KYS2 [R-3m] by HSE06@PBE => calculated min. direct gap 4.125 eV
PtSn2S6 [#164] by GW (G₀W₀@PBE) => calculated min. direct gap 2.159 eV
CaLi2Si2O6 [#148] by DFT (PBE) => calculated min. direct gap 3.617 eV
NbTaLi2O6 [#148] by RPBE => calculated min. direct gap 3.104 eV
rutile germania, initially in the rutile phase by LDA (VWN) => calculated min. direct gap 1.103 eV [experiment: band gap = 4.6 eV (rutile)]
WMo2O9 [#164] by DFT (PBEsol) (remark: doubtful: the gap is so narrow that the bands may be crossed or inverted) => calculated min. direct gap 0.302 eV
GeSiO4 [#5] by HSE06@PBE => calculated min. direct gap 6.315 eV
AlGa2As3 [#44], uniaxial [010] strain of -1.6% by HSE06@PBE => calculated min. direct gap 1.574 eV
ZnCd2MgO4 [#156], biaxially strained by -4.5% in the (0001) plane by r2SCAN+D3(BJ) => calculated min. direct gap 0.236 eV
ThO2 [Pnma] by BLYP => calculated min. direct gap 3.807 eV [experiment: ThO2 (fluorite (cubic), Fm-3m): band gap = 5.4 eV (single crystal, spectroscopic ellipsometry)]
Mo2W2S5Te3 [#8], biaxially strained by +1.5% in the (010) plane by PBE+D3(BJ) => calculated min. direct gap 1.209 eV
BiSbS3, 2D slab by HSE06@PBE => calculated min. direct gap 1.746 eV
Ge5Si9 [#5], +1.6% (001) biaxial strain, out-of-plane dimension fixed by HSE06@PBE => calculated min. direct gap 1.465 eV
GaInSSe [#156] by PW91 => calculated min. direct gap 0.637 eV
Mg2CdZnO4 [P3m1] by GW (G₀W₀@PBE) => calculated min. direct gap 2.092 eV
MoSSe [#186] by HSE06@PBE => calculated min. direct gap 2.206 eV
InAlPAs [P3m1], -0.8% biaxial strain in the (0001) plane by HSE06@PBE => calculated min. direct gap 1.298 eV
Mo2SeS3, 2D slab, uniaxial strain εxx = -1.2%, x ∥ shortest lattice vector by HSE06@PBE => calculated min. direct gap 2.326 eV
ScGe2SbTe5 [#156], biaxially strained by -0.75% in the (0001) plane by HSEsol => calculated min. direct gap 0.664 eV
Al3PAs2 [#186] by LAK => calculated min. direct gap 2.672 eV
WMoS4, sheet, -1% biaxial strain in its plane by DFT (r2SCAN) => calculated min. direct gap 1.930 eV
Mo3WTe8 [#25] by rev-vdW-DF2 => calculated min. direct gap 0.778 eV
SiO2 (silica) [#180], +1.6% (10-10) biaxial strain, out-of-plane dimension fixed by HSE06@PBE => calculated min. direct gap 7.392 eV [experiment: unstrained SiO2 (P42/mnm): optical gap = 8.75 eV (single crystal, 290 K, optical absorption threshold)]
InKCs2I6 [#225], biaxially strained by -1.2% in the (001) plane by HSE06@PBE => calculated min. direct gap 2.144 eV
Zn3CdO4 [#8], biaxially strained by +2% in the (100) plane by PBE+D3 => calculated min. direct gap 0.377 eV [experiment: Zn3CdO4 (alloy, P63mc): band gap = 2.46 eV (film, near-band-edge luminescence)]
HfSi5N8 [Pm], on the lattice of GeSi5N8 by GFN1-xTB (tight binding) => calculated min. direct gap 1.890 eV
TaBiPb2O6 [#38], biaxially strained by -1.5% in the (001) plane by HSE06@PBE => calculated min. direct gap 2.562 eV
AlGaN2 [#156] by DFT (PBEsol) => calculated min. direct gap 2.846 eV
sinoite (disilicon dinitride oxide), uniaxial [010] strain of +3% by GLLB-SC => calculated min. direct gap 7.781 eV
BiScO3 (bismuth scandate) [#156] by B3LYP => calculated min. direct gap 2.704 eV
Zr2SrBaO6 [#225], [110]–[001] shear strain: +1.12% by DFT (PBEsol) => calculated min. direct gap 3.167 eV
Al3GaMg2O8 [#8] by DFT (PBEsol) => calculated min. direct gap 3.373 eV